Simulation summary

| Compound | Symmetry | System | Functional | Remark | Result | measured |
|---|---|---|---|---|---|---|
| Rb2MnBr4 | I4/mmm, #139 | - | LDA+U | - | largest local spin magnetic moment μ_spin 4.534 μ_B | - |
| Ba5Al5Si | P-6m2, #187 | substitutional La impurity at the Ba site (5-fold site), 1/15 substitution | PBEsol | - | D(E) averaged from about 0.4 eV below to about 0.4 eV above EF 0.484 states/eV per atom | - |
| In6Al3GaP10 | C2, #5 | - | HSE06 | - | Ga–neighbour distance averaged over the 4 closest atoms 2.407 Å; Al–neighbour distance averaged over the 4 closest atoms 2.400 Å | - |
| ZrIn2Ga | I4/mmm, #139 | neutral Zr-site vacancy, supercell size: 36 atoms, reference: pure elements | PBEsol | - | energy of formation 2.7 eV | - |
| Ti3MoC4 | C2/m, #12 | (010)-oriented surface, 7.6 Å thin film | BEEF-vdW | - | work function 4.2 eV | - |
| CdHg3S2Te2 | Amm2, #38 | neutral S on the Hg site (site 2 of 2), supercell size: 32 atoms, reference: pure elements | HSE06 | doubtful: it includes the strain energy of another functional's geometry | energy of formation 1.9 eV | - |
| HgZn2SSe2 | Cm | neutral S vacancy, 36-atom cell | DD-r²SCANH | - | calculated maximum gap around the Fermi energy 2.037 eV; calculated highest occupied to lowest unoccupied eigenvalue gap 2.037 eV | - |
| Ni3In | P63/mmc | (0001) surface, 10.4 Å film | PBEsol | - | surface energy 1.8 J/m2 | - |
| FeCo3Ni2 | P3m1, #156 | (11-20)-oriented surface, 4.9 Å thin film | r2SCAN | - | work function 4.4 eV | - |
| Cu2Sb-type MnAlGe | P4/nmm, #129 | - | HISS | - | D(E) averaged from about 0.4 eV below to about 0.4 eV above EF 0.277 states/eV per atom; spin polarization ratio near the Fermi energy -41.80 %; largest local spin magnetic moment μ_spin 3.570 μ_B | ordered moment 1.4 μB (powder, for Mn, neutron diffraction) |
| Ba2AgSbO6 | I4/m, #87 | (100)-oriented surface, 8.4 Å thin film | MACE-MPA-0 (machine-learned potential) | - | surface energy 0.7 J/m2 | - |
| Sc6MgZnO2 | Fm-3m, #225 | - | PBEsol | - | calculated VBM–CBM gap 0.0 eV | - |
| Sc2CoSi2 | C2/m, #12 | neutral Sc-site vacancy (6-fold site), supercell size: 30 atoms, reference: pure elements | r2SCAN | - | energy of formation 3.2 eV | - |
| BaAu6Ge | R-3m, #166 | - | r2SCAN | - | cell volume per atom 23 Å3/atom | - |
| AlGa | R-3m | under -1.5% of biaxial strain in the (0001) plane ({111} on the underlying cubic axes) | PBEsol | - | length of lattice vector a 2.891 Å; c lattice constant 13.74 Å | - |
| Zr2Ti3N5 | Immm | (010) surface, 6.6 Å film | r2SCAN | - | surface energy 1.5 J/m2 | - |
| BaMnPtO6 | P312, #149 | (11-20)-oriented surface, 5.1 Å thin film | TASK | - | ionization potential 6.2 eV | - |
| K2MgGeSe4 | I-42m, #121 | - | MACE-MPA-0 (machine-learned potential) | - | formation enthalpy -1.0 eV per atom | - |
| AgCu3 | P4/nmm, #129 | (100)-oriented surface, 8.2 Å thin film | r2SCAN | - | work function 4.4 eV | - |
| CaTaIr | P4/nmm, #129 | - | HSE06 | - | D(E) averaged from about 0.2 eV below to about 0.2 eV above EF 0.462 states/eV per atom | - |
| GeSi2 | I41/amd | - | HSE06 | - | calculated min. direct gap 1.025 eV | - |
| Ge2Si3C5 | - | sheet | MVS | doubtful | work function 4.7 eV | - |
| Ti2CrCo | P4/mmm | (110) surface, 4.2 Å film | PBEsol+DMFT | - | maximum PM-phase persistent d-shell moment 0.598 μ_B; maximum short-time (τ = 0) d-shell moment 2.136 μ_B; quasiparticle mass enhancement 1.395 | - |
| Sc2PAs | P6_3/mmc, #194 | - | HSE06 | - | calculated VBM–CBM gap 0.0 eV | - |
| TaAs2 | - | thin film exposing the (101) face, thickness ~10 Å, P replacing the outermost As atoms | r2SCAN | - | work function 5.2 eV | - |
| Hf3Ru2Ni | P4/mmm, #123 | (110)-oriented surface, 11.3 Å thin film | SevenNet-0 (machine-learned potential) | - | surface energy 1.5 J/m2 | - |
| KHI2 | I4/mcm | - | AM05 | - | single-crystal elastic constant C33 10.74 GPa; single-crystal elastic constant C44 2.58 GPa; Poisson's ratio νH in the Hill approximation 0.276; vL (polycrystal) 1.983 km/s; shear sound speed (polycrystalline) 1.102 km/s; θD from elastic constants 110.2 K | - |
| SrMnF6 | R-3m, #166 | - | PBEsol | - | calculated VBM–CBM gap 2.2 eV | - |
| NaPdTl2F6 | I4/mmm | neutral Pd interstitial, 30-atom cell | r2SCAN | - | D(E) averaged from about 0.4 eV below to about 0.4 eV above EF 0.263 states/eV per atom | - |
| InAl5P2As4 | Pm, #6 | - | PBEsol | - | calculated maximum gap around the Fermi energy 0.921 eV; calculated highest occupied to lowest unoccupied eigenvalue gap 0.921 eV | - |
| Na2BaSiSe4 | I-42m, #121 | - | r2SCAN | - | calculated VBM–CBM gap 2.7 eV | - |
| Hf4TiN4 | I4/m, #87 | - | PET-MAD-S 1.6 (machine-learned potential) | - | incompressibility 212 GPa | - |